| compound | symmetry | method | result | measured |
|---|---|---|---|---|
| hexagonal TaVMoP3 | P-6 | PBE | mean atomic volume 15 A^3/atom | - |
| galena (lead(II) sulfide) | Fm-3m | PET-OMAD-S (machine-learned potential) | shear modulus (VRH average) 25.23 GPa; E_VRH 65.37 GPa; elastic constant C11 136.2 GPa; elastic constant C12 11.69 GPa; elastic constant C44 12.34 GPa; ν_H 0.295 | shear modulus = 32.6 GPa (galena, isotropic mean value for mineral), Young's modulus = 71.5 GPa (galena), C11 = 124 GPa (galena, 298 K), C12 = 29.8 GPa (galena, single crystal, 298 K), C44 = 23 GPa (300 K), Poisson's ratio = 0.28 (rock salt, ultrasonic sound velocity) |